DFT results

Fe$_{2}$GaSb (P2$_{1}$, #4), biaxially strained by -0.8% in the (001) plane; GGA-PBE; cell length a 4.825 Å; unit-cell parameter b 4.886 Å; c 4.927 Å; ρ 8.669 g/cm^3; average nearest-neighbor distance 2.496 Å; shortest center-to-vertex distance in the Sb coordination polyhedron 2.526 Å
In4GaAs2Sb3 (Cm), -0.75% biaxial strain in the (100) plane; GGA-PBEsol; cell length a 14.68 Å; unit-cell parameter b 4.411 Å; c 10.77 Å; ρ 5.691 g/cm^3; average nearest-neighbor distance 2.619 Å; shortest center-to-vertex distance in the Sb coordination polyhedron 2.639 Å
awaruite (FeNi$_{3}$); GGA-PBEsol; cell length a 3.487 Å; ρ 9.080 g/cm^3; average nearest-neighbor distance 2.466 Å; shortest center-to-vertex distance in the Ni coordination polyhedron 2.466 Å; first-shell Ni bond distance (max.) 2.466 Å [expt.: a = 3.552 Å (ordered Cu3Au type)]
HgCrO$_{2}$ (Pnma, #62); PBE+U; cell length a 11.34 Å; unit-cell parameter b 2.988 Å; c 6.820 Å
W$_{2}$MoO$_{9}$ (Cmmm, #65), -0.8% axial strain in the [001] direction; GGA-PBE; cell length a 7.464 Å; unit-cell parameter b 12.90 Å; c 3.799 Å; ρ 5.518 g/cm^3; average nearest-neighbor distance 1.908 Å; shortest center-to-vertex distance in the Mo coordination polyhedron 1.899 Å
Sb$_{4}$Se$_{3}$Te$_{3}$ (C2/m, #12); rev-vdW-DF2; cell length a 19.80 Å; unit-cell parameter b 4.189 Å; c 7.259 Å; ρ 6.146 g/cm^3; average nearest-neighbor distance 2.915 Å; conventional unit cell angle β 96.63 degrees
Ge$_{8}$SSe$_{7}$ (Cm, #8), biaxially strained by +2.4% in the (001) plane; rev-vdW-DF2; cell length a 8.999 Å; unit-cell parameter b 7.902 Å; c 10.81 Å; ρ 5.035 g/cm^3; average nearest-neighbor distance 2.553 Å; shortest center-to-vertex distance in the S coordination polyhedron 2.443 Å
Ta$_{3}$Nb$_{2}$C$_{5}$ (C2/m, #12); GGA-PBEsol; cell length a 10.42 Å; unit-cell parameter b 3.142 Å; c 7.697 Å; ρ 11.94 g/cm^3; average nearest-neighbor distance 2.213 Å; conventional unit cell angle β 119.5 degrees
ZrPdCo2Si4 (Pm), at 8 GPa; GGA-PBEsol; cell length a 4.245 Å; unit-cell parameter b 4.041 Å; c 6.040 Å; ρ 6.861 g/cm^3; average nearest-neighbor distance 2.308 Å; average Pd-site bond length (6 nearest neighbors) 2.521 Å
Ge$_{2}$N$_{2}$O (Cmc2$_{1}$, #36), +2.4% axial strain in the [001] direction; GGA-PBE; cell length a 9.397 Å; unit-cell parameter b 5.828 Å; c 5.304 Å; ρ 4.328 g/cm^3; average nearest-neighbor distance 1.810 Å; shortest center-to-vertex distance in the Ge coordination polyhedron 1.781 Å [expt.: Ge2N2O (Cmc21): a = 9.312, b = 5.755, c = 5.105 Å (time-of-flight neutron diffraction, on the paper's own axes)]
silica (Cc, #9), -1.2% axial strain in the [010] direction; r²SCAN; cell length a 5.086 Å; unit-cell parameter b 8.505 Å; c 8.238 Å; ρ 2.242 g/cm^3; average nearest-neighbor distance 1.607 Å; shortest center-to-vertex distance in the Si coordination polyhedron 1.602 Å [expt.: SiO2 (Cc): a = 18.49, b = 4.991 Å (single crystal, single-crystal X-ray diffraction, on the paper's own axes); unstrained SiO2 (low tridymite (monoclinic), Cc): density = 2.27 g/cm³ (293 K)]
HfZr$_{3}$N$_{4}$ (P4/mmm, #123), biaxially strained by +1.2% in the (001) plane; GGA-PBE; cell length a 3.280 Å; c 9.104 Å; ρ 8.618 g/cm^3; average nearest-neighbor distance 2.265 Å; shortest center-to-vertex distance in the Hf coordination polyhedron 2.244 Å; first-shell Hf bond distance (max.) 2.319 Å